Calculated properties

galaxite (MnAl2O4), -2.4% biaxial strain in (001), no Poisson relaxation by r²SCAN -> mean distance to the nearest neighbour 1.900 Å, shortest distance from Al to its first shell of neighbours 1.889 Å, longest distance from Al to its first shell of neighbours 1.906 Å
BaHfCr2O7 (Imma) by r²SCAN -> volume 11.9 Å³/atom
ordered In0.5Ga0.5Sb (P3m1) by GGA-PBEsol (remark: without LO-TO splitting) -> highest zone-center phonon 203 cm-1
Rb2Cs2PCl (R-3m) by PET-MAD-S 1.6 (machine-learned potential) -> bulk modulus 11 GPa
Mg2TiHfO6 (R3) by GW (G0W0@PBEsol) -> calculated smallest direct gap 6.133 eV
ordered Mg0.25Zn0.75O (P3m1) by RPBE (remark: doubtful: it includes the strain energy of another functional's geometry) -> formation energy -1.68 eV/atom
ordered AlP0.75As0.25 (Pm) by MS2 -> hole mass (harmonic mean over directions) 0.429 m_e
Lu2Co3Si5 (Ibam) by GGA-PBE -> formation energy -0.75 eV/atom
ordered CdSe0.625Te0.375 (P3m1) by PET-OMat-S (machine-learned potential) -> volume 32.3 Å³/atom
TaWCr2N2 (P4mm) by r²SCAN (remark: doubtful) -> calculated band gap 0.00 eV
In3Ga2AlN6 (Cm), uniaxial strain ∥ [001]: -0.5% by GGA-PBE -> electron effective mass 0.09 m_e
YSc2Ga3N6 (Cm) by PET-OMat-S (machine-learned potential) -> volume 11.6 Å³/atom
HfSnS4 (P3m1), -1% biaxial strain parallel to (0001) by GGA-PBE (remark: doubtful) -> hole mass (harmonic mean over directions) 0.402 m_e
PtTe2, 2D sheet by MACE-MPA-0 (machine-learned potential) (remark: without LO-TO splitting) -> highest zone-center phonon 166 cm-1
D03 Fe3Ga (Fm-3m) by SCAN (remark: doubtful) -> volume 12.0 Å³/atom [experimental value: Fe3Ga (Pm-3m): volume 12.45 Å³/atom (diffraction)]
InGaAl2N4 (P3m1), -1% biaxial strain parallel to (11-20) by SevenNet-0 (machine-learned potential) -> volume 12.1 Å³/atom